Simulation summary

- Li2AuIn (F-43m): PET-OMAD-S (machine-learned potential) incompressibility 61 GPa
- T2-MgAl2C2, uniaxially strained by +2% along [11-20]: HSE03 theoretical direct gap Eg,dir 3.405 eV
- CaCP2 (R-3m): PET-OMat-S (machine-learned potential) E_f -0.07 eV per atom
- Ru3Cu (P-6m2): r²SCAN theoretical Eg 0.00 eV
- CaCd2P2 (P-3m1): PET-OMAD-S (machine-learned potential) (remark: without LO-TO splitting) highest phonon wavenumber at q = 0 (without LO–TO splitting) 249 1/cm
- wurtzite ZnS (P63mc), -0.75% biaxial strain in the (0001) plane: GGA-PBEsol total energy per atom referenced to zero strain 1.336 meV/atom, mean in-plane stress (negative in compression) -1.212 GPa
- cubic strontium difluoride (Fm-3m): GGA-PBEsol volume per atom 16.0 Å³/atom; vs experimental value: volume = 16.26 Å³/atom (diffraction)
- AlMo (Cmmm): GGA-PBEsol electron-phonon coupling strength λ 0.396, electron mean free path at 300 K 9.339 nm
- ordered Si0.5Ge0.5 (P-3m1): GGA-PBEsol GH 52.62 GPa, polycrystalline Young's modulus (Hill) 129.7 GPa, C11 158.3 GPa, C12 50.47 GPa, C13 30.54 GPa, C33 187.0 GPa
- InB3P4 (I-42m): DFT-LDA reciprocal of the direction-averaged inverse hole effective mass 0.253 m₀, GH 98.54 GPa, polycrystalline Young's modulus (Hill) 237.9 GPa, C11 237.0 GPa, C12 84.36 GPa
- AgBaAs (P-6m2): MS2 volume per atom 27.6 Å³/atom; vs experimental value: AgBaAs (P63/mmc): volume = 27.32 Å³/atom (diffraction)
- BeZnS2 (P3m1): DFT-LDA theoretical direct gap Eg,dir 3.217 eV
- TiGa3 (P4/mmm): r²SCAN volume per atom 16.7 Å³/atom; vs experimental value: TiGa3 (I4/mmm): volume = 15.75 Å³/atom (diffraction)
- AlBPSb (P3m1), uniaxially strained by +1.6% along [0001]: PBE0 theoretical direct gap Eg,dir 2.810 eV
- γ-TiAl (P4/mmm), at 20 GPa: MACE-MPA-0 (machine-learned potential) volume per atom 14.3 Å³/atom
- ordered Mg0.5Zn0.5O (P-6m2), +2% axial strain along [1-100] at fixed cross-section: PET-OMat-S (machine-learned potential) total energy per atom referenced to zero strain 2.641 meV/atom, uniaxial normal stress (compression negative) 3.574 GPa